First-principles data

Experimentally, Sb2S1.5Se1.5 (alloy, Pnma) has a band gap of 1.33 eV (nanostructure, optical absorption). We ran HSE06 on ordered Sb2S1.5Se1.5 [Pm, no. 6] (+1% uniaxial strain along [010]) and found that its calculated band gap is 1.40 eV. Experiment gives LiBr (Fm-3m) an electronic permittivity of 3.16. When LiBr [P63/mmc, no. 194] is calculated with PBE+D2, the lowest optical phonon at the zone centre (negative if imaginary) is 109.1 cm⁻¹ and the mean electronic relative permittivity is 3.543. We ran PBE on SrCaScIrO6 [F-43m] and found that its density of states within about 0.2 eV of the Fermi level is 0.555 states/eV per atom and its largest spin moment on one atom is 0.001 μB. Measurements on unstrained IrMn (P4/mmm) find a volume of 13.53 Å³/atom (diffraction). When IrMn [C2/m, no. 12] (-0.75% biaxial strain in the (001) plane) is calculated with PET-OMat-S (machine-learned potential), the volume is 13.2 Å³ per atom.